Calculated properties

L21 Ni2NbAl by r2SCAN-L → net moment 0.0 μB per atom
O'3-NaNiO2 [C2/m] by BLYP → lattice constant a 5.589 Å, lattice constant b 2.878 Å, lattice constant c 5.687 Å, cell angle β 112.10 degrees [experiment: a = 5.321, b = 2.844, c = 5.582 Å (powder diffraction, on the paper's own axes)]